| formula | symmetry | case | functional | volume per atom [A^3/atom] | measured |
|---|---|---|---|---|---|
| Hf4Ag3PdCu4 | Pmm2 | - | r²SCAN | 16.5 | - |
| WAu₄ | I4/m | uniaxial strain ε = -2% along [100] | PET-MAD-S 1.6 (machine-learned potential) | 17.1 | - |
| Li₂Au₂SeS | C2/m | - | r²SCAN | 23.5 | - |
| C₁₈H₂₂Al₂O₄Se₂ | P1̄ | under an applied pressure of 3 GPa | HSE06+D3 | 9.3 | C18H22Al2O4Se2 (P-1) at ambient pressure: volume = 11.39 Å³/atom (163 K, diffraction) |
| niobium dioxide | P2₁/c | - | HSE | 11.6 | NbO2 (I41/a): volume = 11.72 Å³/atom (diffraction) |
| Ba₃Ti₂O₃S₄ | P6₃ | - | HSE | 23.0 | - |
| Co₄IrAl₅ | P4/mmm | - | MACE-MPA-0 (machine-learned potential) | 12.0 | - |
| NbRu₄Al₃ | Cmmm | +0.8% (100) biaxial strain | HISS | 13.8 | - |
| CoPt2Cu2 | P-3m1 | +1.2% uniaxial strain along [0001] | PET-OMat-S (machine-learned potential) | 13.5 | - |
| Na₃InCl₆ | R3 | under an applied pressure of 2 GPa | GGA-PBEsol | 23.1 | - |
| Ca₂MgHgSb₄ | I4̄m2 | - | r²SCAN | 27.6 | - |
| Na₂SeS | P6₃mc | -1.6% (101̄0) biaxial strain | HSE | 23.3 | - |